Relaxed structures from a DFT study of B on O's site in Y3Al5O12 (Ia-3d)

They can include metastable forms and reference structures, such as a clean host or a free molecule. Learned potentials proposed many of the starting structures, and made any amorphous part.

A periodic cell (Al20BO47Y12, charge -1), relaxed in HSE06 with forces of up to 0.26 eV/Å left:
80
Lattice="6.0052 6.0052 -6.0052 6.0052 6.0052 6.0052 6.0052 -6.0052 -6.0052" pbc="T T T"
O 11.635 0.623 -10.222
Al 10.484 0.01 -9.033
Al 9.012 2.999 -9
O 13.226 2.428 -8.668
O 9.343 1.213 -8.441
Al 12.011 3.046 -7.547
O 8.414 3.354 -7.199
O 7.76 -0.355 -6.639
O 11.282 1.852 -6.518
O 6.603 -4.229 -6.383
O 12.627 4.228 -6.384
Al 11.919 0.048 -6.107
Al 8.955 -1.506 -6.04
Y 9.003 1.498 -5.993
Al 9.002 4.498 -5.991
Y 15.009 4.508 -5.997
Al 5.991 5.991 -5.969
O 6.582 1.79 -5.639
O 10.157 -0.381 -5.47
O 7.806 5.646 -5.374
O 13.792 6.38 -5.401
O 8.385 -2.635 -4.811
O 14.441 2.663 -4.799
O 9.586 3.373 -4.775
Y 6 -2.997 -4.531
Al 5.988 2.99 -4.492
Y 11.925 3.053 -4.529
O 6.388 -0.588 -4.229
B 12.487 0.707 -4.244
O 11.63 5.446 -4.208
O 8.647 1.215 -3.611
O 15.358 4.798 -3.609
O 9.368 7.236 -3.601
O 4.782 2.388 -3.364
O 7.202 3.599 -3.364
O 13.204 8.422 -3.363
Al 9.005 -2.979 -3.007
Y 4.521 -0.008 -3.009
Al 7.524 0.003 -3.007
Y 10.566 0.025 -3.002
Al 8.991 3.008 -2.986
Al 14.992 2.985 -2.999
Y 7.502 6.021 -3.007
Al 10.488 6.019 -2.991
Y 13.495 6.007 -3.002
O 4.814 -2.373 -2.687
O 10.74 2.453 -2.601
O 13.212 3.618 -2.644
O 8.649 -1.206 -2.399
O 9.351 4.806 -2.403
O 2.741 1.188 -2.266
O 6.378 0.601 -1.794
O 5.614 5.397 -1.833
O 11.622 6.615 -1.785
Y 5.991 2.994 -1.507
Al 12.006 2.989 -1.518
Y 11.989 9.01 -1.49
O 8.381 2.639 -1.208
O 3.593 3.377 -1.223
O 9.606 8.653 -1.208
O 7.801 6.394 -0.719
O 4.232 -0.397 -0.577
O 10.216 0.369 -0.59
O 11.409 4.211 -0.37
Al 6.008 0.011 0
Y 3.03 1.503 0.017
Al 9 1.506 -0.006
Y 8.937 4.519 0.026
Al 11.989 6.001 -0.01
Al 8.978 7.505 -0.006
O 6.61 4.185 0.3
O 5.391 1.8 0.364
O 11.368 10.213 0.418
O 10.188 6.356 0.602
O 9.593 2.646 1.201
Al 6.005 3.033 1.492
O 8.687 4.766 2.49
O 4.786 3.613 2.63
Al 7.567 5.957 3.22
O 6.383 5.293 4.355

A periodic cell (Al20BO47Y12, charge -1), relaxed in DD-RSH-CAM with forces of up to 0.13 eV/Å left:
80
Lattice="6.0052 6.0052 -6.0052 6.0052 6.0052 6.0052 6.0052 -6.0052 -6.0052" pbc="T T T"
O 11.635 0.609 -10.22
Al 10.482 0.009 -9.034
Al 9.013 2.999 -8.999
O 13.226 2.445 -8.672
O 9.342 1.212 -8.459
Al 12.012 3.046 -7.547
O 8.429 3.351 -7.194
O 7.759 -0.354 -6.628
O 11.29 1.858 -6.52
O 6.586 -4.226 -6.379
O 12.614 4.227 -6.383
Al 11.911 0.049 -6.118
Al 8.953 -1.506 -6.044
Y 9.003 1.496 -5.995
Al 9.002 4.499 -5.989
Y 15.009 4.495 -5.993
Al 5.992 5.991 -5.966
O 6.565 1.794 -5.641
O 10.153 -0.379 -5.5
O 7.811 5.648 -5.385
O 13.797 6.377 -5.418
O 8.398 -2.637 -4.817
O 14.448 2.629 -4.788
O 9.574 3.372 -4.776
Y 6.004 -2.994 -4.531
Al 5.986 2.99 -4.49
Y 11.91 3.065 -4.53
O 6.386 -0.571 -4.224
B 12.485 0.704 -4.24
O 11.632 5.462 -4.204
O 8.653 1.214 -3.599
O 15.353 4.8 -3.596
O 9.367 7.236 -3.589
O 4.785 2.4 -3.36
O 7.201 3.582 -3.362
O 13.2 8.437 -3.362
Al 9.006 -2.978 -3.011
Y 4.518 -0.008 -3.012
Al 7.53 0.003 -3.011
Y 10.568 0.033 -2.996
Al 8.991 3.01 -2.984
Y 7.503 6.025 -3.003
Al 10.489 6.023 -2.991
Y 13.493 6.008 -2.997
O 4.818 -2.386 -2.689
O 10.737 2.481 -2.596
O 13.209 3.604 -2.648
O 8.654 -1.203 -2.415
O 9.348 4.812 -2.421
O 2.744 1.181 -2.266
O 6.38 0.583 -1.799
O 5.616 5.413 -1.838
O 11.623 6.601 -1.786
Y 5.993 2.988 -1.51
Al 12.008 2.991 -1.515
Y 11.989 9.013 -1.49
O 8.394 2.643 -1.206
O 3.575 3.374 -1.224
O 9.595 8.655 -1.209
O 7.805 6.395 -0.715
O 4.233 -0.398 -0.559
O 10.211 0.364 -0.572
O 11.43 4.211 -0.367
Al 6.01 0.011 0.001
Y 3.033 1.503 0.016
Al 9 1.509 -0.007
Y 8.93 4.523 0.026
Al 11.989 6.002 -0.009
Al 8.983 7.504 -0.012
O 6.6 4.173 0.291
O 5.402 1.799 0.36
O 11.382 10.212 0.42
O 10.184 6.35 0.588
O 9.578 2.65 1.198
Al 6.004 3.03 1.489
O 8.694 4.763 2.515
O 4.789 3.6 2.629
Al 8.986 8.986 3.008
Al 7.575 5.951 3.229
O 6.382 5.305 4.359
